AgGaTe₂ in P2₁/c, No. 14; r2SCAN and r2SCAN+rVV10; electronic dielectric constant: 10.2; ionic dielectric constant: 2.49; n: 3.19; linear birefringence: 0.311; below-gap reflectance: 0.273; clamped-ion polarisability: 21.1 Å³ per formula unit [experiment: AgGaTe2 (I-42d): refractive index 3 (infrared refractive index), size of the birefringence 0.017 (at 15000 nm); AgGaTe2 (chalcopyrite, I-42d): electronic permittivity 11.86 (in the basal plane)]
MgNbRuIn in F4̄3m, No. 216; DFT-HSE06; electronic dielectric constant: 25.1; n: 5.01; linear birefringence: 0.000; below-gap reflectance: 0.445; clamped-ion polarisability: 14.3 Å³ per formula unit
ZrP₂S₆ in Fdd2, No. 43; r2SCAN and r2SCAN+rVV10; electronic dielectric constant: 4.95; ionic dielectric constant: 3.07; n: 2.23; linear birefringence: 0.419; below-gap reflectance: 0.144; clamped-ion polarisability: 32.3 Å³ per formula unit
Ca₃Mo₂Si₃O₁₂ in Ia3̄d, No. 230; PBEsol+U; electronic dielectric constant: 3.74; ionic dielectric constant: 5.91; n: 1.93; linear birefringence: 0.000; below-gap reflectance: 0.101; clamped-ion polarisability: 26.2 Å³ per formula unit
BiSc₂IrO₈ in Cmmm, No. 65; r2SCAN and HSE06; electronic dielectric constant: 6.18; ionic dielectric constant: 15.1; n: 2.49; linear birefringence: 0.645; below-gap reflectance: 0.182; clamped-ion polarisability: 22.2 Å³ per formula unit
α-Y2Si2O7 in P-1; DFT-r2SCAN; electronic dielectric constant: 3.29; ionic dielectric constant: 9.62; n: 1.81; linear birefringence: 0.035; below-gap reflectance: 0.083; clamped-ion polarisability: 13.6 Å³ per formula unit [experiment: Y2Si2O7 (phase not stated): refractive index 1.738 (at 589 nm, middle principal value)]
KNaMg2Si4O10F2 in C2/m; DFT-r2SCAN; electronic dielectric constant: 2.37; ionic dielectric constant: 3.81; n: 1.54; linear birefringence: 0.025; below-gap reflectance: 0.045; clamped-ion polarisability: 18.0 Å³ per formula unit
Ga₂TiO₅ in C2/c, No. 15; DFT-HSE06; electronic dielectric constant: 4.56; n: 2.14; linear birefringence: 0.122; below-gap reflectance: 0.131; clamped-ion polarisability: 10.5 Å³ per formula unit
ZrRhAs in F4̄3m, No. 216; DFT-HSE06; electronic dielectric constant: 14.4; n: 3.79; linear birefringence: 0.000; below-gap reflectance: 0.339; clamped-ion polarisability: 10.9 Å³ per formula unit
RbNd₂CuS₄ in Cmcm, No. 63; DFT-r2SCAN; electronic dielectric constant: 5.89; ionic dielectric constant: 8.25; n: 2.43; linear birefringence: 0.248; below-gap reflectance: 0.173; clamped-ion polarisability: 30.0 Å³ per formula unit
BaAg₂SnS₄ in I222, No. 23; DFT-HSE06; electronic dielectric constant: 5.58; n: 2.36; linear birefringence: 0.196; below-gap reflectance: 0.164; clamped-ion polarisability: 29.3 Å³ per formula unit
Ga₂AlVO₆ in C2/c, No. 15; DFT-HSE06; electronic dielectric constant: 3.68; n: 1.92; linear birefringence: 0.066; below-gap reflectance: 0.099; clamped-ion polarisability: 11.6 Å³ per formula unit